Calculated properties

compound & symmetry & case & theory & remark & result & experiment \\
\hline
AcNi2As2 & Pnma & (1 0 1) slab, spin-restricted & r²SCAN & - & surface energy 1.06 J/m² & - \\
Mg2HfTiN4 & P2/m & - & r2SCAN+rVV10 & - & density 6.57 g/cm³; energy above competing phases 30 meV/atom; cohesive energy 5.96 eV/atom & - \\
Pt3GaGe5 & P3m1 & (10-12) surface & r²SCAN & - & surface energy 0.81 J/m² & - \\
IrPt2Cu2 & P21/m & - & PBEsol & - & formation energy -0.08 eV per atom & - \\
GeAs2O5 & Pbcn & - & HSE06 & - & theoretical band gap 1.79 eV & - \\
LaAgOS & P4/nmm & - & r2SCAN+rVV10 & - & magnetic moment 0.00 μB per atom & - \\
Cd2NbSbO7 & Ima2 & - & r²SCAN & - & formation energy -1.95 eV per atom & - \\
K2SnS3 & P-1 & - & PBEsol & - & volume 29.4 Å³ per atom & - \\
Tm6Ni16Zn7 & Fm-3m & C_i & r²SCAN & sensitive to the k-mesh & binding energy of one added C atom 0.21 eV & - \\
Li2Nb4O11 & C2/c & - & derived from HSE06, and from the study of self-trapping (r2SCAN, with the carrier's self-interaction removed), with any spin-orbit correction & - & theoretical band gap, with any spin-orbit shift, less the depth of the self-trapped hole's level 2.31 eV & - \\
niccolite (NiAs) & - & (11-24) slab, spin-restricted & PBEsol & - & work function 4.93 eV & - \\
brannerite-type MgV2O6 & - & - & r2SCAN+U & - & volume 11.2 Å³ per atom & volume 11.28 Å³/atom (diffraction) \\
ZrNi4Si2 & P42/mnm & (3 0 1) slab, spin-restricted & r²SCAN & - & work function 4.43 eV & - \\
CaSnF6 & P-31c & - & r2SCAN+rVV10 & - & density-of-states mass of the electrons 0.71 mₑ; density-of-states mass of the holes 28.63 mₑ; electrons' least distance to the next band, among the states near their edge 0.81 eV; electron mass in the lightest direction 0.70 mₑ; electron mass in the heaviest direction 0.73 mₑ; distance from the electrons' edge to the other spin's 0.00 eV & - \\
Nb2Re & I4/mmm & (213) surface & r²SCAN & - & work function 3.84 eV & - \\
CeThO4 & P4/mmm & - & PBEsol & - & density 8.80 g/cm³; energy above competing phases 8 meV/atom & - \\